First-principles data

## Ni₃Pt₃Fe₂ [P4mm]
PW91 results
DOS near E_F (about ±0.2 eV): 0.885 states/eV per atom
spin polarization near the Fermi level: -53.96 %
highest spin magnetic moment among all atomic sites: 3.017 μ_B

## Pd₄FeDy [P6̄m2], constrained to the DyFeNi₄ lattice
DFT-PBEsol results
remark: doubtful
DOS near E_F (about ±0.2 eV): 1.486 states/eV per atom

## 3R-molybdenum diselenide [R3m], under biaxial strain of +0.75% in the (0001) plane
PBE+D3(BJ) results
out-of-plane strain normal to (0001): -0.466 %

## ordered Ge₀.₈₁₂₅Sn₀.₁₈₇₅ [Cm]
DFT-PBE results
formation enthalpy: 0.03 eV per atom

## ferrous orthosilicate [Pnma]
PBE+U results
magnetic moment per atom: 0.00 Bohr magnetons per atom

## LiC [Immm], under biaxial strain of +1.2% in the (001) plane
DFT-PBEsol results
calculated band gap: 3.25 eV

## Te [Pm-3m]
DFT-r2SCAN results
DOS near E_F (about ±0.2 eV): 0.530 states/eV per atom
Fermi velocity averaged over the Fermi surface: 16.42 10⁵ m/s

## NdPdBi [F-43m]
DFT-PBE results
remark: not the ground state
formation enthalpy: -0.88 eV per atom

## Al₂TaTi [P2/m]
PET-OMat-S (machine-learned potential) results
atomic volume: 17.0 Å³ per atom

## ordered NbS₀.₇₅Se₁.₂₅ [P3m1]
GFN1-xTB (tight binding) results
remark: doubtful: the average over energy may be far from the value at the Fermi level itself, and can even change the other way
DOS near E_F (about ±0.4 eV): 1.042 states/eV per atom

## ordered AlAs₀.₅P₀.₅ [P3m1]
PET-OMat-S (machine-learned potential) results
atomic volume: 22.2 Å³ per atom

## ordered Sn₀.₃Si₀.₇ [Imm2]
GFN1-xTB (tight binding) results
lowest zone-centre optic mode frequency (negative when imaginary): 20.79 cm^-1

## SnZrS4 [P-3m1]
SevenNet-l3i5+D3(BJ) (machine-learned potential) results
atomic volume: 22.2 Å³ per atom

## ordered W₀.₅Mo₀.₅S₁.₅Se₀.₅ [P3m1]
r²SCAN+rVV10 results
atomic volume: 18.7 Å³ per atom

## W₃CP₂ [R32]
BLYP results
atomic volume: 13.9 Å³ per atom

## Zr₂HfSr₃O₉ [P4/mmm]
revTPSS results
remark: doubtful: it includes the strain energy of another functional's geometry
formation enthalpy: -3.33 eV per atom

## MoTi₃Si₄ [Pmmm]
DFT-PBEsol results
formation enthalpy: -0.51 eV per atom

## Ga₃NPAs [P3m1], under biaxial strain of -2.4% in the (112̄0) plane
PET-OMat-S (machine-learned potential) results
atomic volume: 18.1 Å³ per atom

## NiFe₅ [P6̄m2]
DFT-PBEsol results
remark: not the ground state
magnetic moment per atom: 0.37 Bohr magnetons per atom

## CoCu2 [I4/mmm]
DFT-PBE results
DOS near E_F (about ±0.2 eV): 0.773 states/eV per atom
Fermi velocity averaged over the Fermi surface: 3.722 10⁵ m/s
spin polarization near the Fermi level: -61.27 %
highest spin magnetic moment among all atomic sites: 1.603 μ_B

## Pb₂SbVO₆ [Amm2]
DFT-PBE results
remark: doubtful
calculated minimum direct band gap: 1.610 eV

## hexagonal molybdenum phosphide, under uniaxial strain of -0.8% in the [0001] direction
DFT-r2SCAN results
atomic volume: 14.4 Å³ per atom
experiment: unstrained MoP (P-6m2): volume = 14.35 Å³/atom (diffraction)

## Mg4Se3Te [P3m1]
DFT-r2SCAN results
CBM effective mass: 0.22 m₀

## NaCl-type scandium monosulfide
DFT-r2SCAN results
atomic volume: 17.7 Å³ per atom
experiment: volume = 17.23 Å³/atom (diffraction)